cubic Li₃Sb, +1.6% biaxial strain in the (001) plane by PBEsol => volume per atom 17.4 Å^3/atom [measured: unstrained Li3Sb (Fm-3m): volume = 17.75 Å³/atom (diffraction)]
ordered Mg₀.₅Zn₀.₅Te in P3m1 by PET-OMAD-S (machine-learned potential) => C44 12.71 GPa, νH 0.333, longitudinal wave velocity of the polycrystalline aggregate 3.619 km/s, polycrystalline transverse sound velocity 1.810 km/s, elastic Debye temperature θD 193.3 K